Formula	Space group	Case	Functional	Remark	Atomic volume [Å3/atom]	lab value
Ba2C2Te	C2/m	-	r2SCAN+D3(BJ)-ATM	-	31.0	-
MgCa2NSb	P4/mmm, tetragonal	-	WC	-	20.3	-
TiHf2Se4Te2	C2/m, monoclinic	-	r2SCAN+D3(BJ)-ATM+SOC	-	26.5	-
HgAu2SiS3Te	Cm, monoclinic	+0.75% (001) biaxial strain	B3PW91	-	27.3	-
Ge4Si	C2/m, monoclinic	-	r2SCAN meta-GGA	-	22.2	-
D019 Co3W	P6_3/mmc, hexagonal	-	HSE06 hybrid DFT	doubtful	11.5	volume 11.69 Å³/atom (diffraction)
LuP2O4Cl	P4/mmm, tetragonal	-	DFT (PBEsol)	-	12.3	-
GaHf2As3	P-4m2, tetragonal	-	r2SCAN meta-GGA	-	18.5	-
Ga2SiS	I-42d, tetragonal	+2% strain applied along the [100] axis	DFT (PBEsol)	-	21.5	-
HgZnSe2	I-42d	-	r2SCAN+SOC	-	25.7	-
AlMo2Ti3	P4/mmm, tetragonal	-	HSE06 hybrid DFT	-	15.9	-
AgCaGe	P6_3/mmc, hexagonal	-	MACE-MPA-0 (machine-learned potential)	-	22.5	-